crystal	symmetry	case	lab value	theory	remark	result
AuIn6Ni2Pd	Pm	-	-	PBEsol	-	E_f -0.25 eV per atom
Ni2PdZn3	P4/mmm	(110)-oriented surface, 7.8 Å thin film	-	r2SCAN	doubtful	average DOS within approximately ±0.2 eV of the Fermi level 0.594 states/eV per atom
Fe3ZnC	Pm-3m	neutral Fe vacancy, 35-atom cell, from the pure elements	-	SevenNet-0 (machine-learned potential)	-	E_form 0.92 eV
NiCu2Sn4	C2/m	-	-	LDA	-	average volume per atom 18.1 A^3/atom
GaSe	Cm	-	GaSe (P-6m2): bulk modulus 34 GPa (give or take 2, by compression)	HSE06+D3(BJ)	-	bulk modulus K 37 GPa
cubic O3SrTi	-	substitutional palladium on the titanium site (Pd_Ti), 1/8 substitution	-	r2SCAN	-	lattice parameter a 3.914 Å; average bond length at the dopant site (6 nearest neighbors) 1.977 Å; per-atom volume change ΔV/V_0 0.081 %
C3Si2	Cm	neutral missing carbon atom (v_C) (site 2 of 6), Si-rich case, periodic cell with 50 atoms	-	HSE06	-	E_form 3.89 eV
Al2O7Si2	C2/m	(010)-oriented surface, 8.1 Å thin film	-	WC	-	IP 7.53 eV
Mg2STe6Zn5	R3m	neutral sulfur-on-tellurium antisite defect (S_Te) (site 1 of 6), 42-atom supercell	-	LDA	doubtful: the cells may differ in a second way, such as a distortion that only some of them made, so their differences needn't come from the stated change	calculated largest gap near E_F 0.739 eV; calculated electronic gap between occupied and empty levels 0.739 eV
As2MgPd7Sb2	C2/m	-	-	HSE06	-	average DOS within approximately ±0.4 eV of the Fermi level 0.364 states/eV per atom
As2Ga5N2P	R3m	-	-	r2SCAN	-	shear modulus (VRH average) 48.52 GPa; polycrystalline Young's modulus (Hill) 124.7 GPa; elastic modulus C11 154.0 GPa; elastic modulus C12 71.20 GPa; elastic modulus C13 52.19 GPa; elastic modulus C33 215.1 GPa
BaInAuGe2	I4mm	-	-	HSEsol	-	average DOS within approximately ±0.4 eV of the Fermi level 0.314 states/eV per atom
AlCoMoTi	F-43m	substitutional tungsten on the molybdenum site (W_Mo), 1/8 substitution	-	r2SCAN	-	ΔE_sub 0.28 eV
TiPo	P63/mmc	(11-20) surface, 9.3 Å film	-	r2SCAN	-	average DOS within approximately ±0.4 eV of the Fermi level 1.152 states/eV per atom
CuNiY	Pmma	-	-	r2SCAN	-	E_f -0.30 eV per atom
AlRhRuTi	F-43m	(110)-oriented surface, 8.5 Å thin film	-	PBEsol	-	work function 4.56 eV
Cs2PdSb2	Cmcm	(010)-oriented surface, 7.5 Å thin film	-	HLE17	-	IP 2.88 eV
In3Pd2	P4/mbm	(100)-oriented surface, 3.6 Å thin film	-	PET-MAD-S 1.6 (machine-learned potential)	-	specific surface energy 1.06 J/m²
Mo2NbSe8W	Imm2	neutral molybdenum-on-selenium antisite defect (Mo_Se) (site 4 of 4), relative to the pure elements, supercell of 24 atoms	-	HSE06	doubtful: it includes the strain energy of another functional's geometry	E_form 3.74 eV
CTiV	I-42d	-	-	MACE-MPA-0 (machine-learned potential)	without LO-TO splitting	ω_max(Γ) 645 1/cm
La2SbTe3	P4/nmm	(100) surface, 11.1 Å film	-	LDA	doubtful: it includes the strain energy of another functional's geometry	specific surface energy 0.88 J/m²
corundum-type In2O3	-	-	optical gap 3.7 eV (corundum (α))	HISS	-	calculated bandgap 3.78 eV
Br4H4OS3Zr4	R3m	-	-	GW (G₀W₀@r²SCAN)	-	calculated bandgap 3.58 eV
YCoRuGe2	I-4m2	-	-	MACE-MPA-0 (machine-learned potential)	-	bulk modulus K 122 GPa
CuAg3In4Te8	R3m	-	-	PET-MAD-S 1.6 (machine-learned potential)	-	E_f -0.33 eV per atom
AgGaZn2	P4/mmm	-	-	r2SCAN	-	lattice parameter a 3.399 Å; length of lattice vector c 5.440 Å; mass density 8.147 g/cc; mean nearest-neighbor separation 2.704 Å; minimum atomic pair distance r_min 2.687 Å
Mg4SeTe3	Pm-3m	-	-	M06-SX	-	optical absorption threshold at 10 per micron 3.580 eV; 589 nm reflectivity 22.79 %; index of refraction n for 589 nm light 2.827; imaginary part of the refractive index at 589 nm 0.005; index of refraction n for 193 nm light 2.410; imaginary part of the refractive index at 193 nm 2.421
Ag7In3	C2/m	(100) surface, 14.6 Å film	-	r2SCAN	-	work function 4.21 eV
H2O6P2Zr	P-3	-	-	HSE06+D3	-	calculated E_g^dir 6.178 eV
AlAuCa	P4/nmm	(100)-oriented surface, 6.4 Å thin film	-	r2SCAN	-	work function 3.34 eV
AgAu2CoIn	P3m1	(11-20)-oriented surface, 6.5 Å thin film	-	HISS	doubtful: it includes the strain energy of another functional's geometry	specific surface energy 0.85 J/m²
Al2In2N3P	Pm	neutral missing phosphorus atom (v_P) (next to 2 Al and 2 In), 32-atom supercell	-	r2SCAN	-	mean radial shift ⟨Δr⟩ of the defect's first neighbours (negative if inward) -0.261 Å; maximum change in position of a host atom 0.768 Å